Within r2SCAN+rVV10, Rb2LiTaO4 (I-4) is found to have a formation enthalpy of -2.51 eV atom⁻¹.
Within PBE+U, monoclinic Li3FeSiO5 (C2) is found to have a formation enthalpy of -2.35 eV atom⁻¹.
Within DFT (r2SCAN), triclinic Ba5SrO2(CO4)2 (P1) is found to have a formation enthalpy of -2.54 eV atom⁻¹.
antifluorite K2S was studied in DFT (r2SCAN), where its formation enthalpy equals -1.26 eV atom⁻¹. Measurements on it find a formation enthalpy of -91 kcal/mol (298 K).
Within DFT (PBE), TbPtZn (Pnma) is found to have a formation enthalpy of -0.96 eV atom⁻¹.
orthorhombic YZr2CuGa2 (Cmcm) was studied in DFT (r2SCAN), where its formation enthalpy equals -0.52 eV atom⁻¹.
Within r2SCAN+U, cubic Cs2AgFeBr6 (Fm-3m) is found to have a formation enthalpy of -1.23 eV atom⁻¹.
Within DFT (r2SCAN), tetragonal Th4OsAs3 (P4/nmm) is found to have a formation enthalpy of -1.25 eV atom⁻¹.
monoclinic Cu4NbS4Cl (C2) was studied in r2SCAN+rVV10, where its formation enthalpy equals -0.69 eV atom⁻¹.
Within r2SCAN+rVV10, monoclinic KLaVO4 (P2_1/m) is found to have a formation enthalpy of -2.85 eV atom⁻¹.
BaMgAsH (Pmn21) was studied in DFT (r2SCAN), where its formation enthalpy equals -0.99 eV atom⁻¹.
monoclinic V4FeIrSi2 (Pm) was studied in DFT (r2SCAN), where its formation enthalpy equals -0.51 eV atom⁻¹.
Within DFT (r2SCAN), B1 BaO is found to have a formation enthalpy of -2.76 eV atom⁻¹. Experimentally, it has a formation enthalpy of -548 kJ/mol (quoted experimental value).
Within DFT (r2SCAN), hexagonal Na3Sr9P7 (P-6) is found to have a formation enthalpy of -1.11 eV atom⁻¹.
Within DFT (PBE), V3S4 (C2/m) is found to have a formation enthalpy of -1.02 eV atom⁻¹.
tetragonal Ba3Hf2O7 (I4/mmm) was studied in hybrid DFT (HSE06), where its formation enthalpy equals -3.33 eV atom⁻¹.
hexagonal WNiP2 (P6_3/mmc) was studied in r2SCAN+rVV10, where its formation enthalpy equals -0.52 eV atom⁻¹.
monoclinic KDy(CO3)2 (C2/c) was studied in PBE0, where its formation enthalpy equals -2.26 eV atom⁻¹.
cubic LiYPtGe (F-43m) was studied in DFT (PBE), where its formation enthalpy equals -0.69 eV atom⁻¹.
NaLi3BaTe3 (Pmm2) was studied in DFT (PBEsol), where its formation enthalpy equals -1.14 eV atom⁻¹.
tetragonal Mg8Mn2Si5 (I4/m) was studied in r2SCAN+rVV10, where its formation enthalpy equals -0.16 eV atom⁻¹.
Ta2S3 (Pm) was studied in r2SCAN+rVV10, where its formation enthalpy equals -1.19 eV atom⁻¹.
hexagonal Ca6MgPt3 (P6_3mc) was studied in DFT (PBE), where its formation enthalpy equals -0.69 eV atom⁻¹.
monoclinic S6O (P2_1) was studied in r2SCAN+D4, where its formation enthalpy equals -0.12 eV atom⁻¹.
orthorhombic EuCO3 (Pnma) was studied in DFT (r2SCAN), where its formation enthalpy equals -2.39 eV atom⁻¹.
trigonal Cs3Mn4Sb2Cl17 (P-3m1) was studied in r2SCAN+U+rVV10, where its formation enthalpy equals -1.63 eV atom⁻¹.
tetragonal BaGeWN4 (I-4) was studied in hybrid DFT (HSE06), where its formation enthalpy equals -0.54 eV atom⁻¹.
Within DFT (r2SCAN), rhombohedral Lu2Mo2Ni15 (R-3m) is found to have a formation enthalpy of -0.17 eV atom⁻¹.
Within hybrid DFT (HSE06), orthorhombic NaClO4 is found to have a formation enthalpy of -0.56 eV atom⁻¹. In the lab, NaClO4 (Cmcm) shows a formation enthalpy of -382.9 kJ/mol.
tetragonal NbIn2 (P4/nmm) was studied in DFT (r2SCAN), where its formation enthalpy equals 0.09 eV atom⁻¹.
orthorhombic La2Ti2O7 (Cmc2_1) was studied in DFT (r2SCAN), where its formation enthalpy equals -3.63 eV atom⁻¹.
Within HSEsol, Li2PbF6 (P-31m) is found to have a formation enthalpy of -2.52 eV atom⁻¹.